Simulation summary

| Crystal | Symmetry | Case | Method | V/N [Å^3/atom] | experiment |
|---|---|---|---|---|---|
| MgCu2SiTe3Se | Cm | - | r²SCAN0 | 26.2 | - |
| RuSi | C2/m, no. 12 | - | DFT (LDA) | 14.4 | - |
| Ca₄Au₄As₃P | Fmm2, no. 42 | - | DFT (PBEsol) | 21.8 | - |
| CaPtPb₂O₆ | Cmmm, no. 65 | under an applied pressure of 2.5 GPa | DFT (PBEsol) | 13.9 | - |
| KBaSrLa₃Ca₆ | I4mm, no. 107 | - | DFT (PBEsol) | 43.1 | - |
| zinc-blende InP | F-43m | -1.5% biaxial strain in the (110) plane | GFN1-xTB (tight binding) | 26.2 | unstrained InP (F-43m): volume 25.27 Å³/atom (diffraction) |
| B5N2P2As | R3m | - | DFT (PBEsol) | 9.7 | - |
| V₂Ni₂PtPd | Pmm2, no. 25 | (100) in-plane biaxial strain of -1.5% | DFT (PBEsol) | 12.4 | - |
| Mg4TaNbN6 | Cm | at 7.5 GPa | SevenNet-l3i5 (machine-learned potential) | 11.9 | - |
| Ba₃Se₂Te | P3̄m1, no. 164 | - | N12 | 37.9 | - |
| LiCd₂InTe₄ | I4̄2m, no. 121 | - | optB88-vdW | 35.1 | - |
| Cs₂RbBr₃ | P3̄m1, no. 164 | - | DFT (PBEsol) | 44.4 | - |
| SrHN | Cmcm | - | DFT (PBEsol) | 14.6 | - |
| CsGeTeS₂ | P1, no. 1 | - | DFT (r2SCAN) | 36.1 | - |
| BaCaHg₂Al₂ | P3̄m1, no. 164 | - | SCAN | 26.2 | - |
| K₄NaLi₃S₂Se₂ | Fmm2, no. 42 | - | vdW-DF-cx | 24.2 | - |
| TiTa₂W₅ | I4/mmm, no. 139 | - | r²SCAN+SOC | 16.3 | - |
| FePt₂Ni | C2/m, no. 12 | - | DFT (r2SCAN) | 13.5 | - |
| MgZnO2 | P4/nmm | at 2 GPa | rigid-ion Morse (force field) | 9.2 | - |
| MgGeSb₂ | I4̄2d, no. 122 | under an applied pressure of 1.5 GPa | PBEsol+D3(BJ) | 29.8 | - |
| Rb₂LiRhBr₆ | P3̄m1, no. 164 | - | PET-OMAD-S (machine-learned potential) | 29.5 | - |
| InGa2As2Sb | Cm | - | DFT (LDA) | 25.9 | - |
| Ca3Hf2PbO9 | P-3m1 | - | DFT (PBEsol) | 14.1 | - |
| CdPbN2 | I-42d | - | PET-MAD-S 1.6 (machine-learned potential) | 17.1 | - |
| BeCd₂ZnTe₄ | R3m, no. 160 | - | hybrid DFT (HSE06) | 30.4 | - |
| CrZnSn2O6 | R3 | - | hybrid DFT (HSE06) | 11.6 | - |
| Zr₂Ir | I4/mcm, no. 140 | - | r²SCAN+SOC | 20.4 | - |
| LiNbO3-type ZnTiO₃ | - | - | rigid-ion Morse (force field) | 10.1 | - |
| Mg9InAl2 | P4/mmm | - | DFT (r2SCAN) | 21.1 | - |
| Ga₅N₂P₂As | R3m, no. 160 | - | DFT (PBEsol) | 16.9 | - |
| Hf₃TiCN₃ | Pm3̄m, no. 221 | - | DFT (PBEsol) | 11.2 | - |
| Nb₃In | Pm3̄n, no. 223 | - | r²SCAN+SOC | 18.7 | volume 18.64 Å³/atom (diffraction) |